DFT results

ordered Mg0.5Zn0.5O in P-6m2, under 2 GPa pressure / rigid-ion Morse (force field) / volume per atom: 10.9 Å3/atom
α-MgSO4 / PBEsol / volume per atom: 11.1 Å3/atom; vs experimental value: volume = 10.96 Å³/atom (4 K, diffraction)
TiPd2 in I4/mmm / LAK / volume per atom: 16.2 Å3/atom
Ge-I / Tersoff (force field) / volume per atom: 22.6 Å3/atom; vs experimental value: volume = 22.63 Å³/atom (diffraction)
GeBi4Te7 in P-3m1 / GFN1-xTB (tight binding) / volume per atom: 28.9 Å3/atom
Sc2NiAs in Amm2 / HSE06 / volume per atom: 17.7 Å3/atom
Ru3Rh in Pmm2 / PBEsol / volume per atom: 13.4 Å3/atom
PNO in I212121, -0.8% uniaxial strain along [100] / r²SCAN / volume per atom: 12.3 Å3/atom
Ta3Nb4 in I4/mmm, (001) biaxial strain, ε = -2.4% / PET-OMAD-S (machine-learned potential) / volume per atom: 17.3 Å3/atom
Cs4AuCuAs2 in C2/m, -0.75% uniaxial strain along [100] / PBEsol / volume per atom: 33.9 Å3/atom
CsKPdGe2 in P-6m2 / MACE-MPA-0 (machine-learned potential) / volume per atom: 43.2 Å3/atom
Y2Ni2Cu in Immm / HSE06 / volume per atom: 18.0 Å3/atom
Ca2MgBiAs in Cmc21 / PET-OMat-S (machine-learned potential) / volume per atom: 28.3 Å3/atom
LaYSbO2 in I4mm / vdW-DF2 / volume per atom: 22.9 Å3/atom
ordered Hf0.5Zr0.5N in P4/mmm / vdW-DF3-opt1 / volume per atom: 11.7 Å3/atom
AgSeO4 in P-1 / MACE-MPA-0 (machine-learned potential) / volume per atom: 16.9 Å3/atom
ordered Ga0.75Al0.25P0.5Sb0.5 in Cmm2, under uniaxial strain of +1.5% in the [001] direction / SevenNet-0 (machine-learned potential) / volume per atom: 24.9 Å3/atom
HfVSi2O7 in C2, under 3 GPa pressure / r²SCAN / volume per atom: 11.4 Å3/atom
K2BaPtO4 in I-4m2 / PBEsol / volume per atom: 17.0 Å3/atom
SiS2F5 in C2/m / HSE06+D3(BJ) / volume per atom: 14.3 Å3/atom
InSe in C2/m, under uniaxial strain of -1.5% in the [001] direction / HSE06+D3 / volume per atom: 27.9 Å3/atom
ordered Sr0.5Ca0.5O in P4/mmm, under 8 GPa pressure / PET-OMAD-S (machine-learned potential) / volume per atom: 14.3 Å3/atom
K2PdSe2 in Immm / LDA / volume per atom: 25.1 Å3/atom
Zr4O2SbS in P-6m2 / PBEsol / volume per atom: 15.7 Å3/atom